Q: What does SCAN give for AlCoNiTi [F-43m, cubic] (remark: doubtful: a missing or small moment may come from starting with too little spin, or none)?
A: The mean atomic volume is 12.1 Å3/atom.

Task: estimate the GGA-PBEsol result for Y6MoO12 [R-3] (+3% uniaxial strain along [11-20]).
Answer: mean atomic volume 13.4 Å3/atom

Q: What does r²SCAN give for Al2As5Ga2In2Sb [P1, triclinic]?
A: The mean atomic volume is 25.5 Å3/atom.

Q: What does rVV10 give for niobium disulfide [C2/m, monoclinic]?
A: The mean atomic volume is 19.9 Å3/atom.

In experiments on ScZn (Pm-3m), the volume is 18.80 Å³/atom (diffraction).
Q: What does PET-OMAD-S (machine-learned potential) give for B2 ScZn [Pm-3m, cubic]?
A: The mean atomic volume is 18.0 Å3/atom.

Task: estimate the PET-OMAD-S+D3(BJ) (machine-learned potential) result for N2SeZr2 [P63/mmc, hexagonal] (-0.5% biaxial strain in the (0001) plane).
Answer: mean atomic volume 14.5 Å3/atom

Q: What does MACE-MPA-0 (machine-learned potential) give for Co2GeZn2 [P-3m1, trigonal]?
A: The mean atomic volume is 13.8 Å3/atom.

Q: What does HSE give for AgSSb [C2/m, monoclinic]?
A: The mean atomic volume is 25.5 Å3/atom.

Q: What does r2SCAN+D3(BJ) give for Cd6S5Se [P31m]?
A: The mean atomic volume is 25.5 Å3/atom.

Q: What does r²SCAN give for Mg3Pb4S7 [R-3m, rhombohedral] (+1.5% uniaxial strain along [0001])?
A: The mean atomic volume is 22.8 Å3/atom.

Task: estimate the OFR2 result for TiMnNiAl [F-43m].
Answer: mean atomic volume 12.3 Å3/atom

Task: estimate the HISS result for AlIr2Zn [I4/mmm, tetragonal].
Answer: mean atomic volume 13.2 Å3/atom